DFT results

| Crystal | Symmetry | Case | Theory | Remark | Result | lab value |
|---|---|---|---|---|---|---|
| La₃O₉ScY₂ | #8 | Lu_Y (site 2 of 2), substituted fraction x = 1/4 | DFT-LDA | - | computed widest gap near the Fermi level 3.623 eV; computed gap between filled and empty levels 3.623 eV | - |
| Cr₅KSe₈ | #12 | V_Se⁰ (site 3 of 4), cell size N_atoms = 28 | M06-SX | - | computed widest gap near the Fermi level 0.419 eV; computed gap between filled and empty levels 0.237 eV; net spin moment of the cell 32 μB; largest spin moment on one atom 3.724 μB | - |
| AgGa₂LiSe₄ | #82 | - | hybrid DFT (HSE06) | - | computed widest gap near the Fermi level 2.330 eV; computed gap between filled and empty levels 2.330 eV | Li0.5Ag0.5GaSe2 (alloy, I-42d): band gap = 2.2 eV |
| CuAsTe3 | P21 | Bi substituting for As, 1 in 8 | HLE17 | - | computed widest gap near the Fermi level 0.263 eV; computed gap between filled and empty levels 0.263 eV | - |
| 2H-AlCuO₂ | #194 | P_O, substituted fraction x = 1/16 | WC | - | computed widest gap near the Fermi level 1.115 eV; computed gap between filled and empty levels 0.000 eV | - |
| LiN₄NbSc₂ | #42 | P_N (next to 1 Li, 1 Nb and 4 Sc), substituted fraction x = 1/16 | DFT (r2SCAN) | - | computed widest gap near the Fermi level 1.081 eV; computed gap between filled and empty levels 1.081 eV | - |
| AlGaIn₄N₆ | #143 | Nᵢ⁰, cell size N_atoms = 36 | DD-PBE0 | doubtful | computed widest gap near the Fermi level 0.564 eV | - |
| Hg2Zn2SeTe3 | P3m1 | - | hybrid DFT (HSE06) | - | computed widest gap near the Fermi level 0.312 eV; computed gap between filled and empty levels 0.312 eV | - |
| Hg2Zn2Se3Te | P-4m2 | Fe substituting for Zn, 1 in 8 | r2SCANh | - | computed widest gap near the Fermi level 0.653 eV; computed gap between filled and empty levels 0.653 eV; net spin moment of the cell 4 μB; largest spin moment on one atom 3.557 μB | - |
| Se₂Si | #14 | Te_Se (site 3 of 4), substituted fraction x = 1/32 | r2SCAN+rVV10 | doubtful: the cell isn't fully relaxed | computed widest gap near the Fermi level 2.461 eV; computed gap between filled and empty levels 2.461 eV | undoped Se2Si (phase not stated): band gap = 2.4 eV |
| HgZn5S3Se3 | Pm | - | HSEsol | - | computed widest gap near the Fermi level 1.956 eV; computed gap between filled and empty levels 1.956 eV | - |
| BeCd2HgTe4 | Pmm2 | neutral Hg-on-Te antisite (next to 2 Cd and 2 Hg), 32-atom cell | DD-RSH-CAM | - | computed widest gap near the Fermi level 1.171 eV; computed gap between filled and empty levels 1.171 eV | - |
| tetragonal scheelite BiO₄V | - | Nb_Bi, substituted fraction x = 1/4 | AM05 | - | computed widest gap near the Fermi level 1.798 eV; computed gap between filled and empty levels 0.000 eV | - |
| Ag₂AlBO₄ | #82 | Pb_Al, substituted fraction x = 1/4 | DD-RSH-CAM | doubtful | computed widest gap near the Fermi level 1.597 eV | - |
| CdGa₂Se₂Te₂ | #1 | Pb_Ga (site 1 of 2), Pb doping level: 10% | r2SCANh | - | computed widest gap near the Fermi level 0.906 eV; computed gap between filled and empty levels 0.788 eV; net spin moment of the cell 1 μB; largest spin moment on one atom 0.160 μB | - |
| beta-InSe | - | Te_Se, substituted fraction x = 1/16 | r2SCAN+D3(BJ) | - | computed widest gap near the Fermi level 0.895 eV; computed gap between filled and empty levels 0.895 eV | undoped InSe (P63/mmc): band gap = 1.27 eV (300 K, optical absorption) |
| Ca₂H₆LiTc | #225 | Fe_Tc, substituted fraction x = 1/4 | TPSSh | - | computed widest gap near the Fermi level 1.672 eV; computed gap between filled and empty levels 0.000 eV; net spin moment of the cell 1 μB; largest spin moment on one atom 0.852 μB | - |
| Al₃Ga₄InN₈ | #6 | C_N (site 3 of 8), substituted fraction x = 1/16 | DFT (PBEsol) | - | computed widest gap near the Fermi level 1.637 eV; computed gap between filled and empty levels 0.000 eV | - |
| Ga₂InN₆Sc₃ | #38 | - | DD-RSH-CAM | - | computed widest gap near the Fermi level 2.189 eV; computed gap between filled and empty levels 2.189 eV | - |
| Ga7AlTe4Se4 | P3m1 | - | HSE06+D3(BJ) | - | computed widest gap near the Fermi level 0.926 eV; computed gap between filled and empty levels 0.926 eV | - |
| 21R-SiC | R3m | Se substituting for C (site 1 of 7), 3.57% Se | GW (G0W0 from r2SCAN) | - | computed widest gap near the Fermi level 0.791 eV; computed gap between filled and empty levels 0.791 eV | undoped SiC (21R, R3m): band gap = 2.86 eV (exciton energy gap, at 4.2 or 6 K) |
| Ag₄SSe | #99 | - | r2SCAN0 | - | computed widest gap near the Fermi level 2.127 eV; computed gap between filled and empty levels 2.127 eV | - |
| Cl₆CoLiRb₂ | #164 | - | HLE16 | - | computed widest gap near the Fermi level 1.236 eV; computed gap between filled and empty levels 1.236 eV | - |
| Rb2CdNiF6 | Fm-3m | - | DFT (r2SCAN) | not the ground state | computed widest gap near the Fermi level 2.972 eV; computed gap between filled and empty levels 2.972 eV | - |